First-principles data

We ran rev-vdW-DF2 on a sheet of RuFeCl6 (R3) (2 layers) (remark: doubtful) and found that its net spin moment is 0.60 μB/atom.

When the W_Mo defect (site 1 of 4) in ordered MoS1.25Se0.75 (P3m1, No. 156) (site fraction 1/12) is calculated with SevenNet-0+D3(BJ) (machine-learned potential), the ΔE_sub is 0.17 eV.

We ran PBEsol on a (10-10)-oriented hexagonal close-packed Ni surface (d_slab = 4.2 Å) and found that its E_vac − EF is 5.12 eV. Experimentally, Ni (Fm-3m) has a work function of 5.01 eV (outgassed surface, photoelectric threshold).

We ran MACE-MPA-0 (machine-learned potential) on cuprite-type Ag2O and found that its formation energy is -0.18 eV per atom. In the lab, it shows a formation enthalpy of -31.1 kJ/mol (298.15 K).

We ran PBE on a (001)-oriented WCoP surface (Pnma, No. 62) (d_slab = 6.7 Å) and found that its E_vac − EF is 4.29 eV.

We ran revPBE on the V_Ti^0 defect (site 1 of 2) in ordered Ba0.5Sr0.5TiO3 (Cm, No. 8) (30-atom supercell, elemental reference states) (remark: doubtful: it includes the strain energy of another functional's geometry) and found that its defect formation enthalpy ΔHf is 14.16 eV.

We ran PBE0 on B20 CoSi and found that its calculated ε(lowest unoccupied) − ε(highest occupied) is 0.000 eV.

When the V_Sn^0 defect in Pb2SnCGe2 (P3m1, No. 156) (simulation box of 24 atoms) is calculated with PBE, the average DOS within approximately ±0.4 eV of the Fermi level is 0.377 states/eV per atom.

We ran HSE06 on a sheet of CeZrO2S2 (R3m) (1 layer) and found that its calculated Eg is 2.08 eV.

We ran HSE06@PBE on a freestanding sheet of ordered GaSe0.5S0.5 (P-3m1, No. 164) (N = 2 layers) and found that its calculated Eg^dir is 2.696 eV.

When the Al_In^0 defect in ordered InGa0.5Al0.5O3 (P-6m2, No. 187) (simulation box of 30 atoms) is calculated with HSE06@PBE, the calculated largest eigenvalue gap in the neighborhood of the Fermi level is 3.096 eV and the calculated ε(lowest unoccupied) − ε(highest occupied) is 3.096 eV.

We ran LDA on a (100)-cut slab of SnSb (approximately 9 Å thick, with Al on the outermost Sn sites) and found that its E_vac − EF is 4.58 eV.

When the (10-10) surface of Cr2C (P-3m1) (4.9 Å film) is calculated with PBE (remark: doubtful), the E_vac − EF is 3.41 eV.

We ran PBE on a (110)-oriented AlN surface (F-43m, No. 216) (d_slab = 18.6 Å) and found that its calculated Eg is 2.74 eV. In the lab, bulk AlN (zinc blende, F-43m) shows a band gap of 5.34 eV (indirect).

When a sheet of α-GeSe (Pnma) (1 layer) is calculated with LDA, the ionization energy is 4.40 eV. Experiment gives GeSe (orthorhombic layered, Pnma) an ionisation energy of 5.48 eV (XPS).

When the Fe_Cu defect in Al7CuLa2 (P4mm, No. 99) (site fraction 1/4) is calculated with PBEsol, the ΔE_sub is 0.62 eV.

When a (11-20)-oriented CSi3 surface (R3m, No. 160) (d_slab = 9.9 Å) is calculated with LDA, the E_vac − EF is 4.88 eV.

We ran PBEsol on a neutral As vacancy in In2Ga2P3As (Pmm2) (32-atom cell, from the pure elements) and found that its defect formation enthalpy ΔHf is 2.44 eV.

We ran PBEsol on a (10-10)-oriented PtRh surface (R-3m, No. 166) (d_slab = 3.9 Å) and found that its nearest-neighbor distance averaged over all atoms is 2.623 Å, its geometric slab thickness excluding atomic radii is 2.838 Å and its shortest interatomic distance is 2.557 Å.

We ran PBE on Ge2Sb2Te5 (Cm, No. 8) (remark: doubtful: it includes the strain energy of another functional's geometry) and found that its formation energy is -0.05 eV per atom. In experiments on Ge2Sb2Te5 (layered tetradymite-like, P-3m1), the formation enthalpy is -96.16 kJ/mol (298 K, silver-saturated, extrapolated from 455-505 K, EMF of galvanic cells).

When NaNCO (Cm, No. 8) is calculated with GW (G₀W₀@PBE), the calculated Eg is 7.61 eV.

When a (110)-oriented NaKSe surface (F-43m, No. 216) (d_slab = 7.7 Å) is calculated with PBEsol, the ionization energy is 3.97 eV.

When H4SnN2F2 (C2/m, No. 12) is calculated with HSE06@PBE, the calculated Eg^dir is 4.677 eV.

We ran LDA on a neutral Br vacancy (6-fold site) in CsPbBr3 (I4/mcm) (30-atom cell, from the pure elements) and found that its defect formation enthalpy ΔHf is 3.38 eV.